First-principles data

BiSb3SeTe5 in Cm, No. 8, (100) plane strained biaxially by -4.5%, remaining dimensions unchanged; PBE+D3(BJ); average nearest-neighbour interatomic distance 2.955 Å; shortest center-to-vertex distance in the Bi coordination polyhedron 3.003 Å; first-shell Bi bond distance (max.) 3.089 Å
BaMnPd3B in Pnma, No. 62; DFT (PBE); net magnetization 0.00 μB per atom
ordered In0.5Ga0.5P0.5As0.5 in Pm, No. 6, (100) plane strained biaxially by +3%, remaining dimensions unchanged; DFT (PBEsol); elastic strain energy 20.05 meV/atom; average in-plane stress (σ_xx + σ_yy)/2 (tensile > 0) 4.226 GPa
SnZnS2 in R3m, No. 160; GLLB-SC; direction-averaged hole mass m_h (harmonic mean) 0.730 mₑ
hexagonal close-packed Al; TPSS; DOS at the Fermi level 0.421 states/eV per atom
ordered Hf0.5Ti0.5S2 in P-3m1, No. 164, +1% (0001) biaxial strain; DFT-LDA; average volume per atom 19.3 A^3/atom
TlSnF3 in Pm-3m, No. 221; SevenNet-l3i5 (machine-learned potential); lowest Γ-point phonon frequency excluding acoustic modes (imaginary reported as negative) -111.8 1/cm
Mg3Sb2P4 in P-43m, No. 215, +2.4% (001) biaxial strain; DFT (PBEsol); density of states within about 0.2 eV of the Fermi energy 0.221 states/eV per atom; average in-plane stress (σ_xx + σ_yy)/2 (tensile > 0) 1.468 GPa
ZnGeN2 in R3m; PET-OMat-S+D3(BJ) (machine-learned potential); compression modulus 149 GPa
SrPbSn2O6 in Pmm2, No. 25; DFT (PBE); ρ 7.375 g/cc; average nearest-neighbour interatomic distance 2.175 Å; lattice parameter a 4.125 Å; lattice constant b 8.263 Å; c 4.150 Å; mean distance d_avg of the 6 nearest atoms from the Sn site 2.074 Å
ordered W0.5Mo0.5Se2 in P-6m2, No. 187; r2SCAN+rVV10; ΔH_f -0.68 eV atom⁻¹
KAuZrS3 in Cmcm; DFT (PBE); ρ 4.957 g/cc; average nearest-neighbour interatomic distance 2.615 Å; lattice parameter a 3.847 Å; lattice constant b 14.69 Å; c 10.04 Å; mean distance d_avg of the 4 nearest atoms from the Au site 2.517 Å
ordered HgSe0.5Te0.5 in R3m, No. 160; rev-vdW-DF2; average volume per atom 32.9 A^3/atom
MgZrInC in P-6m2; DFT (PBEsol); density of states within about 0.2 eV of the Fermi energy 0.327 states/eV per atom
CuWO3 in Pm-3m, No. 221; MACE-MPA-0 (machine-learned potential); compression modulus 200 GPa
rock-salt LaTe, -0.75% (110) biaxial strain; DFT (PBEsol); density of states within about 0.2 eV of the Fermi energy 0.670 states/eV per atom; average Fermi velocity 6.597 10⁵ m/s; elastic strain energy 1.128 meV/atom; average in-plane stress (σ_xx + σ_yy)/2 (tensile > 0) -0.737 GPa
NiAs-type SnCu, -0.5% strain applied along the [0001] axis; DFT-LDA; average volume per atom 17.9 A^3/atom; vs experiment: unstrained SnCu (P63/mmc): volume = 19.33 Å³/atom (diffraction)
InBNAs in P3m1; AM05; average volume per atom 14.7 A^3/atom
rock-salt HfC; PET-OMat-S (machine-learned potential); polycrystalline longitudinal elastic wave velocity v_l 6.016 km/s; polycrystalline shear wave velocity 3.651 km/s; Debye temperature Θ_D from the average sound velocity 517.3 K; vs experiment: Debye temperature = 461 K (NaCl type, 298 K, diffraction, X-ray Debye-Waller factors)
antifluorite Rb2Se; CHGNet 0.3.0 (machine-learned potential); average volume per atom 44.4 A^3/atom; vs experiment: volume = 42.97 Å³/atom (diffraction)
ordered Cd0.25Zn0.75O in P3m1, No. 156, +0.75% (0001) biaxial strain; DFT (PBE); average volume per atom 13.6 A^3/atom
Rb2MgFeF6 in R-3m; PBE+U; largest on-site spin moment 3.780 μB
Ta2O5 in C2/m; DFT (PBE); lattice parameter a 8.684 Å; lattice constant b 6.737 Å; c 5.951 Å; ρ 5.648 g/cc; average nearest-neighbour interatomic distance 1.889 Å; cell angle beta (conventional cell) 131.7 degrees; vs experiment: Ta2O5 (phase not stated): density = 8.24 g/cm³
Sc2InGaO6 in P-3m1, +1.6% biaxial strain in the (0001) plane; PBE0; theoretical band-gap energy 4.25 eV